Calculated properties

VFeCoGe [P4mm, tetragonal] was studied in DFT-LDA, where its net moment equals 0.17 μB per atom. In the lab, VFeCoGe (alloy, Im-3m) shows a saturation moment per atom of 0.4481 μB (100 K, magnetization isotherm to 3 T). ordered CoGa0.8Al0.2 [P4/mmm, tetragonal] (-0.75% uniaxial strain along [110]) was studied in r2SCAN+rVV10 (remark: doubtful: the average over energy may be far from the value at the Fermi level itself, and can even change the other way), where its density of states within about 0.2 eV of the Fermi level equals 0.538 states/eV per atom. Within r²SCAN, ordered BaZr0.75Ti0.25O3 [P4/mmm, tetragonal] (at 2 GPa) is found to have a lattice constant a of 4.150 Å, a lattice constant c of 16.51 Å, a density of 6.207 g/cm³ and a mean distance to the nearest neighbour of 2.217 Å. OsCl4 [Cmmm, orthorhombic] (+2% biaxial strain in the (001) plane, other dimensions held) was studied in HSE06+D3, where its theoretical band gap equals 2.13 eV. CdScPS [R3m] (on the lattice of CdInPS) was studied in HSE, where its theoretical smallest direct gap equals 3.086 eV, its shear modulus (Hill average) equals 14.68 GPa, its Young's modulus (Hill average) equals 40.89 GPa, its elastic constant C11 equals 84.48 GPa, its elastic constant C12 equals 51.48 GPa and its elastic constant C13 equals 49.84 GPa. FePdAl2 [P4/mmm, tetragonal] was studied in HSE (remark: without LO-TO splitting), where its top optical phonon equals 453 cm⁻¹. CdBi2S4 [R-3m, rhombohedral] was studied in PET-MAD-S 1.6+D3(BJ) (machine-learned potential) (remark: without LO-TO splitting), where its top optical phonon equals 270 cm⁻¹. Within DFT-LDA, GaAl3As2P2 [Pm] (remark: doubtful: it includes the strain energy of another functional's geometry) is found to have an energy of formation of -0.48 eV per atom. Cs2LiRhF6 [P-3m1, trigonal] (-1% uniaxial strain along [11-20]) was studied in EV93 (remark: doubtful), where its mean electron mass equals 7.46 electron masses. Within r2SCAN+D3(BJ), 1T-Nb2CS2 (at 1 GPa) is found to have a lattice constant a of 3.265 Å, a lattice constant c of 8.484 Å, a density of 5.554 g/cm³, a mean distance to the nearest neighbour of 2.331 Å, a shortest distance from C to its first shell of neighbours of 2.229 Å and a longest distance from C to its first shell of neighbours of 2.229 Å. Measurements on Nb2CS2 (P-3m1) at ambient pressure find a = 3.269, c = 8.547 Å (diffraction). CuRh5Al9 [R3, rhombohedral] (at 6 GPa) was studied in r²SCAN, where its lattice constant a equals 7.098 Å, its lattice constant c equals 15.13 Å, its density equals 6.196 g/cm³, its mean distance to the nearest neighbour equals 2.464 Å, its shortest distance from Cu to its first shell of neighbours equals 2.493 Å and its longest distance from Cu to its first shell of neighbours equals 2.773 Å. Co7Al [Fm-3m, cubic] (+1.5% biaxial strain in the (001) plane) was studied in r²SCAN, where its net moment equals 1.44 μB per atom. Sr2Ir4CuSb3 [P-4m2] was studied in DFT-LDA (remark: doubtful: it includes the strain energy of another functional's geometry), where its energy of formation equals -0.41 eV per atom. Within PBEsol+DMFT, HfMn2Cu3 [P4/mmm, tetragonal] is found to have a theoretical band gap of 0.00 eV. WNb2S6 [P-6m2, hexagonal] (at 1.5 GPa) was studied in GFN1-xTB (tight binding) (remark: doubtful: it relaxed to a cell whose proportions differ from the given one's by over 8%), where its volume equals 16.3 Å³ per atom. Mg2CdPbSeTe3 [Pm] was studied in HSE, where its energy of formation equals -0.76 eV per atom. Within DFT-LDA, SnTe2 [P-3m1, trigonal] is found to have a volume of 29.9 Å³ per atom. CoAg3Ti3Al [C222, orthorhombic] was studied in EAM (force field), where its volume equals 16.7 Å³ per atom. ZnO (+2.4% biaxial strain in the (10-10) plane) was studied in SCAN+rVV10, where its mean electron mass equals 0.17 electron masses. When unstrained ZnO (P63mc) is measured, the electron mass is 0.3 m_e. Mg2CdZnTe4 [I-42m] was studied in GGA-PBEsol, where its mean electron mass equals 0.12 electron masses. VWS3Se [P3m1, trigonal] (at 8 GPa) was studied in r2SCAN+D3(BJ)-ATM, where its volume equals 16.4 Å³ per atom. Within GGA-PBEsol, FeCoSi [P6_3/mmc, hexagonal] is found to have a bulk modulus of 219 GPa. C6H2F4O2 [P2_1/c, monoclinic] was studied in r2SCAN+D3(BJ), where its lattice constant a equals 6.545 Å, its density equals 2.079 g/cm³, its mean distance to the nearest neighbour equals 1.240 Å and its β of the conventional cell equals 109.1 °. ordered TiI2.5Br0.5 [Amm2, orthorhombic] (+2% biaxial strain in the (001) plane) was studied in HSE06+D3, where its theoretical band gap equals 1.58 eV.